Simulation summary

Crystal & Symmetry & System & Theory & Remark & Result & observed \\
\hline
CaTiGeO5 & C2/c & V substituting for Ti, 1 in 4 & HSE06 & doubtful: it includes the strain energy of another functional's geometry & substitution energy 1.8 eV & - \\
1T-PtS2 & P-3m1 & Nb substituting for Pt, 1 in 9 & OFR2 & - & calculated widest gap near the Fermi level 0.530 eV; calculated gap between filled and empty levels 0.000 eV & undoped PtS2 (P-3m1): band gap = 0.7 eV (powder, quoted from Hulliger) \\
chalcopyrite CuAlS$_{2}$ & - & point defect $\mathrm{Pt_{Al}}$, substituted fraction x = 1/8 & r2SCAN & - & lattice constant a 5.293 Å; lattice constant c 10.52 Å; mean distance from the doped site to its 4 nearest neighbours 2.347 Å; change in volume per atom 0.350 % & - \\
BaLaTi$_{2}$N$_{5}$ (barium lanthanum titanium nitride) & P4/mmm & - & PBEsol & - & volume 14 Å³ per atom & - \\
Nb$_{2}$VSi$_{2}$ (niobium vanadium silicide) & P4/mbm & (1 0 0) surface, 13.0 Å thin film & HISS & doubtful: it includes the strain energy of another functional's geometry & surface energy 2.9 J/m² & - \\
Pb$_{6}$S$_{5}$Te (1 1 0) & P2/m & 7.3 Å thin film & HSE06 & - & electron affinity 3.9 eV & - \\
HgAsP & - & film, in (11-20) orientation,, ≈9-Å-thick layer, indices in the ordered crystal's lattice basis & HSE12s & - & calculated smallest direct gap 0.426 eV & - \\
AgBC4N4 & P-43m & Cu substituting for B, 1 in 4 & HSE06 & - & calculated widest gap near the Fermi level 2.959 eV; calculated gap between filled and empty levels 2.959 eV & - \\
NbCu$_{2}$ intermetallic & P6/mmm & - & PET-MAD-S 1.6 (machine-learned potential) & - & elastic constant C44 40.81 GPa; Poisson's ratio (Hill average) 0.314; longitudinal speed of sound in a polycrystal 5.088 km/s; transverse speed of sound in a polycrystal 2.648 km/s; elastic Debye temperature 369.6 K & - \\
Pt$_{8}$CuAg$_{3}$ intermetallic & P-4m2 & - & HSEsol+SOC & doubtful: it includes the strain energy of another functional's geometry & energy of mixing from Pt2Ag and Pt2Cu in the Fd-3m structure 1.797 meV/atom & - \\
Si$_{2}$Te$_{2}$I & P-1 & - & HSE06+D3 & doubtful: the cells may differ in a second way, such as a distortion that only some of them made, so their differences needn't come from the stated change & calculated band gap 2.0 eV & - \\
Heusler FeCo$_{2}$Ge & - & point defect $\mathrm{Pd_{Co}}$, substituted fraction x = 1/16 & r2SCAN+rVV10 & - & density of states within about 0.4 eV of the Fermi level 0.431 states/eV per atom; spin polarisation near the Fermi level -33.34 %; net spin moment of the cell 48.56 μB; largest spin moment on one atom 3.179 μB & - \\
Mo$_{3}$Cr$_{2}$N$_{5}$ (molybdenum chromium nitride) & P-6m2 & neutral point defect $\mathrm{C_{i}}$, 40-atom supercell & HSE06 & - & density of states within about 0.4 eV of the Fermi level 0.500 states/eV per atom & - \\
tetragonal Pt$_{3}$Al & P4/mbm & point defect $\mathrm{Fe_{Al}}$, substituted fraction x = 1/8 & r2SCAN & - & lattice constant a 5.471 Å; lattice constant c 7.883 Å; mean distance from the doped site to its 10 nearest neighbours 2.684 Å; change in volume per atom 0.007 % & - \\
Nb$_{2}$Tl$_{5}$S$_{4}$Br$_{9}$ & C2/m & point defect $\mathrm{Pb_{Tl}}$ (6-fold site), substituted fraction x = 1/10 & HSE06 & - & substitution energy 1.5 eV & - \\
TaVMn$_{2}$Ir$_{2}$Al$_{2}$ & P-4m2 & neutral point defect $\mathrm{Ir_{V}}$, vs. pure elements, 32 atoms/cell & HSE06 & doubtful: it includes the strain energy of another functional's geometry & formation energy 2.3 eV & - \\
Ga$_{3}$Al$_{4}$P$_{2}$As$_{5}$ & R3m & neutral point defect $\mathrm{As_{Ga}}$ (site 3 of 3), vs. pure elements, 56 atoms/cell & r2SCAN & - & formation energy 2.4 eV & - \\
Mg$_{2}$FeO$_{4}$ (magnesium iron oxide) & I4$_{1}$/amd & neutral point defect $\mathrm{N_{i}}$, 28-atom supercell & r2SCAN & - & largest shift of a host atom 1.389 Å & - \\
InAl$_{2}$As$_{2}$Sb & Pm & point defect $\mathrm{Ti_{In}}$ (next to 3 As and 1 Sb), substituted fraction x = 1/4 & SevenNet-l3i5+D3(BJ) (machine-learned potential) & - & substitution energy -0.3 eV & - \\
AuSn intermetallic & Pnma & - & HSE06 & - & density of states within about 0.2 eV of the Fermi level 0.382 states/eV per atom & - \\
BeCd$_{2}$SeTe$_{2}$ (0 1 0) & Imm2 & 8.5 Å thin film & HSEsol & - & ionization energy 5.5 eV & - \\
Ba$_{3}$Al$_{2}$Sn$_{3}$ intermetallic & P2$_{1}$/m & point defect $\mathrm{K_{Ba}}$ (9-fold site), substituted fraction x = 1/12 & HSE06 & - & calculated gap between filled and empty levels 0.000 eV & - \\
rhombohedral indium gallium aluminum phosphide (InGaAl3P5) & R3m, no. 160 & (11-20)-oriented surface, 5.9 Å thick film & LDA & - & electron affinity 5.0 eV & - \\
Mg$_{4}$RhAg intermetallic & P4/mmm & - & HSE06 & - & density of states within about 0.4 eV of the Fermi level 0.250 states/eV per atom & - \\
B20 NiSi & P213 & Bi substituting for Ni, 1 in 16 & HSE06 & doubtful: it includes the strain energy of another functional's geometry & substitution energy 5.8 eV & - \\
B2 TiCo & - & - & N12 & - & density of states within about 0.4 eV of the Fermi level 1.241 states/eV per atom; spin polarisation near the Fermi level 10.17 %; largest spin moment on one atom 0.834 μB & - \\
Al$_{4}$CS$_{4}$ & Cmc2$_{1}$ & - & MACE-MPA-0 (machine-learned potential) & - & volume 20 Å³ per atom & - \\
Zr$_{6}$Al$_{2}$P (zirconium aluminum phosphide) & P-62m & - & r2SCAN & - & lattice constant a 7.589 Å; lattice constant c 3.694 Å; density 5.699 g/cm³; mean distance to the nearest neighbour 2.818 Å; mean distance from Al to its 9 nearest neighbours 2.942 Å & - \\
Ba$_{3}$Ru$_{2}$BiO$_{9}$ (barium ruthenium bismuth oxide) & P-3m1 & neutral point defect $\mathrm{V_{O}}$ (next to 2 Ru), vs. pure elements, 30 atoms/cell & r2SCAN & - & formation energy 3.9 eV & - \\
Mg3Y3RhAgCu & P3 & neutral N interstitial, 27-atom cell, from the pure elements & optPBE-vdW & doubtful: it includes the strain energy of another functional's geometry & formation energy -1.9 eV & - \\
V$_{3}$WRu$_{2}$ intermetallic & Cmmm & (0 1 0) surface, 12.7 Å thin film & HSEsol & doubtful: it includes the strain energy of another functional's geometry & surface energy 3.4 J/m² & - \\
CuF3 & - & sheet & r2SCAN+D3(BJ)-ATM & - & largest spin moment on one atom 1.205 μB & - \\